Calculated properties

formula  symmetry  case  lab value  theory  remark  highest zone-center phonon [cm⁻¹]
Mg$_4$SiGeO$_8$  F$\bar{4}$3m, No. 216  -  -  r2SCAN  without LO-TO splitting  804
Ag$_3$NbS$_2$Te$_2$  C2, No. 5  -  -  PET-OMat-S (machine-learned potential)  without LO-TO splitting  385
Sr$_2$Sc$_3$InO$_8$  Cm, No. 8  +2.25% equibiaxial strain in (100)  -  PBEsol  without LO-TO splitting  619
GeSi$_3$  P2/m, No. 10  -  Si0.75Ge0.25 (diamond-type random alloy, Fd-3m): highest zone-centre phonon = 502 cm⁻¹ (film, 300 K, Raman scattering)  PBEsol  without LO-TO splitting  494
Hf$_3$TiSe$_8$  C2/m, No. 12  -  -  r2SCAN  without LO-TO splitting  248
Ta3Nb3As3Sb2P  C2  -  -  PET-MAD-S 1.6 (machine-learned potential)  without LO-TO splitting  345
PtPd2Li  P4/mmm  -  -  HSE06  without LO-TO splitting  355
RbTaF3  Pm-3m  -2.25% biaxial strain in the (001) plane  -  PBEsol  without LO-TO splitting  499
SrMgS2O8  P-3m1  -  -  r2SCAN  without LO-TO splitting  1207
Pt3Pd  I4/mmm  -  -  PBEsol  without LO-TO splitting  209
Mg$_5$S$_4$Te  I$\bar{4}$m2, No. 119  +2% equibiaxial strain in (001)  -  r2SCAN  without LO-TO splitting  375
Al$_7$P$_2$As$_3$Sb$_2$  R3m, No. 160  +3% equibiaxial strain in (10$\bar{1}$0)  -  PET-MAD-S 1.6 (machine-learned potential)  without LO-TO splitting  410
VTiCN  P2/m, No. 10  -  -  PBEsol  without LO-TO splitting  724
SnB$_2$TiS$_6$  R$\bar{3}$, No. 148  +1% biaxial strain parallel to (0001), zero out-of-plane strain  -  LDA  without LO-TO splitting  821
NiCoGe2Si2  R3m  -  -  PBEsol  without LO-TO splitting  362
ZrRuRhGa  F$\bar{4}$3m, No. 216  +2.25% [110]/[001] shear strain  -  PBEsol  without LO-TO splitting  219